According to GFN1-xTB (tight binding), SiSn in P63/mmc has a volume of 19 Å³ per atom.
At the GLLB-SC level, AlGa$_2$O$_6$Sc in R3, No. 146 (-1.2% axial strain in the [0001] direction) shows a m$_h$* (harmonic average over directions) of 1.277 m_0.
At the vdW-DF-cx level, B2 AlCo shows a C$_{44}$ of 147.9 GPa, a Poisson's ratio (Hill) of 0.244, a longitudinal wave speed c$_L$ in a polycrystal of 7.277 km/s, a v$_t$ (polycrystal) of 4.236 km/s and a Θ$_D$ (elastic) of 620.5 K. In the lab, AlCo (Pm-3m) shows a Debye temperature of 630 K (calorimetric, adiabatic low-temperature calorimetry).
At the PBE level, Ge$_3$Ni$_2$Pt$_2$Si in Pm, No. 6 (+1.2% axial strain in the [010] direction) shows an a-axis lattice constant of 5.504 angstrom, a unit cell dimension b of 3.657 angstrom, a length of lattice vector c of 6.006 angstrom, a D$_{calc}$ of 10.35 g/cm³, a mean NN distance of 2.421 angstrom and a minimum first-shell coordination distance d$_{min}$ of Si of 2.342 angstrom.
At the PBE level, B$_2$C$_3$O$_3$Zn$_6$ in Pmm2, No. 25 shows a volume of 12 Å³ per atom.
According to SevenNet-l3i5 (machine-learned potential), AgCuNi$_4$Sn$_2$ in P4/mmm, No. 123 (biaxially strained by -2% in the (100) plane) has an energy difference ΔE with respect to the unstrained lattice of 6.472 meV per atom and an avg. in-plane stress (+ = tension) of -3.832 GPa.
At the SevenNet-0 (machine-learned potential) level, HfZrN2 in P4/mmm (+2% uniaxial strain along [100], other dimensions held) shows a lowest q = 0 optical phonon frequency ν$_{opt}$ (minus sign if imaginary) of 28.07 cm^-1.
According to PBE+rVV10L, LuNaSSe in I4$_1$md, No. 109 (under uniaxial strain of +1.5% in the [110] direction, other dimensions fixed) has a m$_e$* of 0.38 m_0.